SCAN gives manganese tungstate (MnWO4) (P2/c, No. 13) a computed band gap of 1.01 eV. optB88-vdW gives the (110) surface of InN (F-43m) (8.8 Å film) a computed band gap of 0.49 eV. In experiments on bulk InN (zincblende, F-43m), the band gap is 0.61 eV (direct). PBEsol predicts that the (10-10) face of Sc2InAl3N6 (P31m, No. 157) (thickness t = 14.8 Å) has a computed band gap of 2.11 eV. PBE predicts that the (110) face of LiAg2Ge (Fm-3m, No. 225) (thickness t = 9.1 Å) has a computed band gap of 0.00 eV. PBEsol gives the (001) face of scheelite-type lead tungstate (I4_1/a, No. 88) (thickness t = 11.9 Å) a computed band gap of 2.91 eV. When bulk PbWO4 (scheelite, I41/a) is measured, the band gap is 3.9 eV. PBE+SOC gives the (110) face of zinc blende Sn0.5Ge0.5 (H-terminated 6.5 Å slab) a computed band gap of 0.95 eV. r2SCAN gives the (010) surface of SnPb2Mg3Se6 (C2/m) (6.2 Å film) (remark: doubtful: the gap is so narrow that the bands may be crossed or inverted) a computed band gap of 0.05 eV. PBE gives Hg3S2Se (I-4m2, No. 119) a computed band gap of 0.00 eV. PBEsol predicts that the (100) face of NiAgCu2 (I-4m2, No. 119) (thickness t = 7.4 Å) has a computed band gap of 0.00 eV. PBE predicts that the (111) face of fluorite cadmium fluoride (Fm-3m, No. 225) (thickness t = 19.0 Å) has a computed band gap of 2.95 eV. In the lab, bulk CdF2 (cubic fluorite, Fm-3m) shows a band gap of 8.0 eV. HSE06@PBE gives the (110) surface of CsTlClBr (P4mm) (10.3 Å film) a computed band gap of 3.96 eV. HSE03 gives ordered SnTe0.25Se0.75 (Pm-3m, No. 221) (remark: doubtful: the step to a band edge, which was taken from another method's bands, may not hold here) a computed band gap of 0.00 eV. PBEsol gives the (11-20) surface of Nb2CSb MAX phase (P63/mmc) (5.0 Å film) a computed band gap of 0.00 eV. HSE06@PBE predicts that the (110) face of chalcopyrite silver indium sulfide (I-42d, No. 122) (thickness t = 6.3 Å) has a computed band gap of 2.56 eV. Measurements on bulk AgInS2 (chalcopyrite, I-42d) find a band gap of 1.9 eV. SCAN predicts that a 2D sheet of 2H-tungsten ditelluride (layer count 3) has a computed band gap of 0.99 eV. Experiment gives WTe2 (1T' monolayer, Pmn21) a band gap of 0.06 eV (monolayer, film, ARPES). SCAN predicts that RbAsO2 (Pbcm) has a computed band gap of 4.23 eV.